argyrodite-type Ag8SiS6 (space group Pna2_1, no. 33) | r²SCAN | cell volume per atom 19.8 Å^3/atom; vs measured: volume 19.59 Å³/atom (diffraction)
AgRhTe4 (space group P2/m, no. 10) | r²SCAN+rVV10 | cell volume per atom 26.2 Å^3/atom
Li2Pd3P (space group R-3m) | r²SCAN | cell volume per atom 15.2 Å^3/atom
Cs3Tl2NpF9 (space group P-3m1, no. 164) | r²SCAN+U | cell volume per atom 25.0 Å^3/atom
C24H24N10O2Pd (space group P-1) | r²SCAN+rVV10 | cell volume per atom 9.3 Å^3/atom
Ni2SiP (space group Pmmn) | r²SCAN | cell volume per atom 12.4 Å^3/atom
Y6P5Br (space group C2/m, no. 12) | r²SCAN | cell volume per atom 23.2 Å^3/atom
NaAgMn2Cl6 (space group R3, no. 146) | r²SCAN+U | cell volume per atom 22.7 Å^3/atom
PdAl5 (space group I4/mcm, no. 140) | r²SCAN | cell volume per atom 16.8 Å^3/atom
SnGe4Te4Se (space group R3m) | r²SCAN+rVV10 | cell volume per atom 27.2 Å^3/atom
Ca2AuP (space group R-3m, no. 166) | r²SCAN+rVV10 | cell volume per atom 26.1 Å^3/atom
Na2CuBr4 (space group C2/m, no. 12) | r²SCAN+U+rVV10 | cell volume per atom 27.1 Å^3/atom
CuAmW2O8 (space group P-1, no. 2) | r²SCAN | cell volume per atom 13.2 Å^3/atom
YPd5Ga2 (space group Immm, no. 71) | r²SCAN | cell volume per atom 17.0 Å^3/atom
Cs2MgNp2Se6 (space group C2/m) | r²SCAN+rVV10 | cell volume per atom 33.8 Å^3/atom
Ba2ScGaS5 (space group Cmc2_1, no. 36) | r²SCAN+rVV10 | cell volume per atom 24.9 Å^3/atom
ScHfNiRh (space group F-43m, no. 216) | r²SCAN | cell volume per atom 16.4 Å^3/atom
C3H7MgNO7 (space group P2_12_12_1, no. 19) | r²SCAN+rVV10 | cell volume per atom 9.8 Å^3/atom; vs measured: volume 10.13 Å³/atom (293 K, diffraction)
La3Au2Zn (space group Cmmm, no. 65) | r²SCAN | cell volume per atom 26.8 Å^3/atom
La3RhPdPtSn3 (space group P-6) | r²SCAN | cell volume per atom 23.7 Å^3/atom
Eu2Mg3H10 (space group C2/m, no. 12) | r²SCAN | cell volume per atom 11.0 Å^3/atom
CH3NdO7S (space group P4_1, no. 76) | r²SCAN+rVV10 | cell volume per atom 10.5 Å^3/atom; vs measured: volume 10.93 Å³/atom (293 K, diffraction)
Ba3Sr2Mg (space group Cmmm, no. 65) | r²SCAN | cell volume per atom 54.8 Å^3/atom
NaRu2(P2O7)2 (space group P-1, no. 2) | r²SCAN | cell volume per atom 12.2 Å^3/atom